First-principles data

In experiments on AlN (P63mc), the volume is 10.43 Å³/atom (diffraction).
Task: estimate the r²SCAN+rVV10 result for AlN in Fm-3m.
Answer: cell volume per atom 8.2 Å³/atom